Calculated properties

Q: What does PET-OMat-S (machine-learned potential) give for SnGe7Si2 (R3m, No. 160) (+2.25% biaxial strain in the (0001) plane)?
A: The mean atomic volume is 25.2 Å^3/atom.

Q: What does PBE give for corundum-type Tl2O3?
A: The mean atomic volume is 15.1 Å^3/atom.
Measurements on Tl2O3 (Ia-3) find a volume of 14.62 Å³/atom (diffraction).

Q: What does PBEsol give for Li2NbTaO6 (R3)?
A: The mean atomic volume is 11.1 Å^3/atom.

Task: estimate the PBE result for MgGeN2 (R-3m) (+1.6% uniaxial strain along [0001]).
Answer: mean atomic volume 9.8 Å^3/atom

Task: estimate the WC result for Rh (Fm-3m, No. 225).
Answer: mean atomic volume 13.6 Å^3/atom
When it is measured, the volume is 13.75 Å³/atom (diffraction).

Task: estimate the LDA result for sphene (TiCaSiO5) (C2/c, No. 15) (+1.5% biaxial strain in the (100) plane).
Answer: mean atomic volume 11.4 Å^3/atom
Measurements on unstrained TiCaSiO5 (C2/c) find a volume of 11.43 Å³/atom (diffraction).

Q: What does PET-OMat-S+D3(BJ) (machine-learned potential) give for BiYO2Te (I4mm)?
A: The mean atomic volume is 19.3 Å^3/atom.

Q: What does SevenNet-l3i5 (machine-learned potential) give for Sb4Al2P3As3 (P3m1, No. 156)?
A: The mean atomic volume is 29.9 Å^3/atom.

Q: What does PBEsol give for ZrSi3Ge4 (P3m1, No. 156)?
A: The mean atomic volume is 23.0 Å^3/atom.

Q: What does WC give for WSn2SiO8 (R3m, No. 160) (at 0.5 GPa)?
A: The mean atomic volume is 27.0 Å^3/atom.

Q: What does PET-MAD-S 1.6 (machine-learned potential) give for BPO4 (P1, No. 1)?
A: The mean atomic volume is 10.0 Å^3/atom.
Experimentally, BPO4 (P3121) has a volume of 9.48 Å³/atom (diffraction).

Task: estimate the PBEsol result for the lead cadmium telluride Pb3CdTe4 (Imma, No. 74) (-0.8% biaxial strain in the (100) plane).
Answer: mean atomic volume 31.5 Å^3/atom

Task: estimate the PET-OMAD-S (machine-learned potential) result for CaFCl (P6_3/mmc, No. 194) (-1% biaxial strain in the (11-20) plane).
Answer: mean atomic volume 17.5 Å^3/atom
When unstrained CaFCl (P4/nmm) is measured, the volume is 17.23 Å³/atom (diffraction).

Q: What does PET-OMat-S (machine-learned potential) give for the Ti-Mo-Co compound TiMo3Co8 (P-4m2, No. 115) (+2% biaxial strain in the (001) plane)?
A: The mean atomic volume is 12.3 Å^3/atom.

Q: What does LDA give for the gallium aluminum antimonide GaAlSb2 (Cm, No. 8) (+1.6% uniaxial strain along [001])?
A: The mean atomic volume is 28.5 Å^3/atom.

Q: What does MACE-MPA-0 (machine-learned potential) give for the magnesium zinc telluride MgZn3Te4 (Pm, No. 6)?
A: The mean atomic volume is 31.1 Å^3/atom.

Task: estimate the MACE-MPA-0 (machine-learned potential) result for the aluminum indium oxide AlInO3 (R3c, No. 161).
Answer: mean atomic volume 10.6 Å^3/atom

Task: estimate the r2SCAN+D3(BJ) result for NbSTe (P-6m2, No. 187).
Answer: mean atomic volume 22.7 Å^3/atom

Task: estimate the PBEsol result for InGaN2 (P4/mmm).
Answer: mean atomic volume 11.2 Å^3/atom

Task: estimate the PBEsol result for L12 ZnPt3.
Answer: mean atomic volume 14.6 Å^3/atom
In the lab, ZnPt3 (Pm-3m) shows a volume of 14.75 Å³/atom (diffraction).

Task: estimate the PBEsol result for HfWSi2O8 (Imm2, No. 44).
Answer: mean atomic volume 9.8 Å^3/atom

Task: estimate the PBEsol result for the Li-Au-Cu-Tl compound LiAuCuTl (F-43m, No. 216).
Answer: mean atomic volume 15.9 Å^3/atom

Q: What does r2SCAN+rVV10 give for α-PbO?
A: The mean atomic volume is 19.9 Å^3/atom.
Experiment gives PbO (P4/nmm) a volume of 19.63 Å³/atom (78 K, diffraction).

Q: What does r2SCAN give for the Ti-Mo compound TiMo (R-3m, No. 166)?
A: The mean atomic volume is 16.2 Å^3/atom.

Q: What does r2SCAN+D3(BJ) give for Mo2SSe3 (P3m1, No. 156) (+2% biaxial strain in the (0001) plane)?
A: The mean atomic volume is 20.4 Å^3/atom.

Task: estimate the r2SCAN result for Pb3STe2 (I4/mmm, No. 139) (-0.8% biaxial strain in the (001) plane).
Answer: mean atomic volume 31.8 Å^3/atom

Q: What does MACE-MPA-0 (machine-learned potential) give for GaAlAsBi (I2_12_12_1, No. 24) (-2% biaxial strain in the (001) plane)?
A: The mean atomic volume is 27.6 Å^3/atom.

Q: What does MACE-MPA-0 (machine-learned potential) give for the Ti-Ga compound Ti2Ga (P6_3/mmc, No. 194)?
A: The mean atomic volume is 16.3 Å^3/atom.
Experimentally, it has a volume of 16.15 Å³/atom (diffraction).

Task: estimate the PET-OMAD-S (machine-learned potential) result for the Cu-In compound Cu7In3 (C2, No. 5).
Answer: mean atomic volume 14.3 Å^3/atom
Experimentally, Cu7In3 (P-1) has a volume of 14.67 Å³/atom (diffraction).

Q: What does PBEsol give for HfSi7C8 (Pm, No. 6)?
A: The mean atomic volume is 11.0 Å^3/atom.

Task: estimate the PBE result for ZrO2 (P42/nmc).
Answer: mean atomic volume 11.6 Å^3/atom
In the lab, it shows a volume of 11.16 Å³/atom (diffraction).

Task: estimate the PET-MAD-S 1.6 (machine-learned potential) result for cubic TaBiBa2O6 (+2% uniaxial strain along [111]).
Answer: mean atomic volume 16.0 Å^3/atom